DFT results

[PBEsol] Na3EuBi2S6 (space group C2/m): average volume per atom = 23.3 Å³ per atom
[LC-ωPBE] MoO3 (space group P63): theoretical minimum direct band gap = 9.744 eV [expt.: MoO3 (orthorhombic alpha-MoO3, Pnma): smallest direct gap = 3.2 eV (nanostructure, diffuse reflectance spectroscopy)]
[AM05] In2Te3 (space group R-3c), on the lattice of Sc2Te3: DOS near EF (about ±0.2 eV) = 0.092 states/eV per atom
[HSE06] HfV2C2 (space group R-3m): DOS near EF (about ±0.2 eV) = 0.250 states/eV per atom, G_VRH = 129.7 GPa, polycrystalline Young's modulus (Hill) = 329.8 GPa, elastic modulus C11 = 475.1 GPa, elastic modulus C12 = 111.9 GPa, elastic modulus C13 = 129.4 GPa
[sX-LDA] lead diselenide (space group I4/mcm, No. 140): theoretical VBM–CBM gap = 0.00 eV
[PET-OMat-S (machine-learned potential)] Ca2OTe (space group P4/nmm, No. 129): average volume per atom = 23.4 Å³ per atom
[rigid-ion Morse (force field)] ZnSn2O5 (space group Cmcm, No. 63): average volume per atom = 12.9 Å³ per atom
[r²SCAN] chalcopyrite zinc germanium phosphide (space group I-42d, No. 122): enthalpy of formation = -0.29 eV atom⁻¹ [expt.: formation enthalpy = -96.7 kJ/mol]
[r²SCAN] chalcopyrite MgSiP2 (space group I-42d), at 1.5 GPa: lowest Γ-point phonon frequency excluding acoustic modes (imaginary reported as negative) = 129.9 cm^-1, κl,avg (300 K) = 26.33 W/m·K, 300 K lattice thermal conductivity (LTC) transverse to the c axis = 26.57 W/m·K, c-axis κ_lat at 300 K = 25.84 W/m·K, Tr(κL)/3 at 300 K with zero isotopic mass variance = 26.98 W/m·K
[PET-OMAD-S (machine-learned potential)] KSnH (space group Ama2): lowest Γ-point phonon frequency excluding acoustic modes (imaginary reported as negative) = 51.67 cm^-1
[r2SCAN-L] Hf2GeN (space group P63/mmc, No. 194), (0001)-plane biaxial strain: -1.2%: DOS near EF (about ±0.2 eV) = 0.345 states/eV per atom, E_strain = 2.926 meV per atom, mean biaxial stress (tension positive) = -2.359 GPa
[EV93] NiSbAs (space group P21/c, No. 14): DOS near EF (about ±0.4 eV) = 0.398 states/eV per atom
[r²SCAN] K4H2ClBr (space group P2/m, No. 10), (001)-plane biaxial strain: -3%: average volume per atom = 27.4 Å³ per atom
[HSE06] BeS (space group P42/mnm): theoretical VBM–CBM gap = 4.27 eV [expt.: BeS (F-43m): band gap = 5.5 eV]
[SevenNet-l3i5 (machine-learned potential)] Ti6VMoC4 (space group R3m, No. 160): average volume per atom = 12.8 Å³ per atom
[r²SCAN] CaLaZnNbO6 (space group P1, No. 1): average volume per atom = 12.4 Å³ per atom
[rMS-RPBEl] Ni2As (space group P4/nmm, No. 129), with the lattice vectors of Cu2As: DOS near EF (about ±0.2 eV) = 0.984 states/eV per atom
[PBEsol] karelianite (vanadium sesquioxide), -3% biaxial strain parallel to (10-10), zero out-of-plane strain: DOS near EF (about ±0.2 eV) = 0.390 states/eV per atom, spin polarization near the Fermi level = 24.65 %, maximum atom-resolved spin moment = 0.797 Bohr magnetons, E_strain = 34.05 meV per atom, mean biaxial stress (tension positive) = -20.36 GPa [expt.: unstrained V2O3 (R-3c): ordered moment = 1.2 μB (for V)]
[r²SCAN] Fr2Na6Te3Se (space group Fmm2): average electron effective mass = 0.25 m₀
[PBEsol] Sc3Ir2In3 (space group P-62m, No. 189), with the lattice vectors of Ti3Ir2In3: phonon resistivity ρph perpendicular to c at T = 300 K = 33.38 μΩ-cm, phonon contribution to the c-axis resistivity at 300 K = 14.67 μΩ-cm, electron-phonon coupling parameter = 0.372, electron mean free path at 300 K = 6.244 nm
[TASK] CdZnIn4O8 (space group F-43m, No. 216): average electron effective mass = 0.25 m₀
[r²SCAN] ZrTi2Ru (space group P4mm): phonon resistivity ρph perpendicular to c at T = 300 K = 59.44 μΩ-cm, phonon contribution to the c-axis resistivity at 300 K = 118.6 μΩ-cm, electron-phonon coupling parameter = 1.346, electron mean free path at 300 K = 1.629 nm
[LDA] Cd2STe (space group Cm, No. 8) (remark: doubtful: it relaxed to a cell whose proportions differ from the given one's by over 8%): DOS near EF (about ±0.2 eV) = 0.272 states/eV per atom, avg. Fermi velocity vF = 5.362 10⁵ m/s
[HISS+SOC] niobium arsenide (space group I41md, No. 109), +2.4% biaxial strain parallel to (100), zero out-of-plane strain: E_strain = 24.92 meV per atom, mean biaxial stress (tension positive) = 9.149 GPa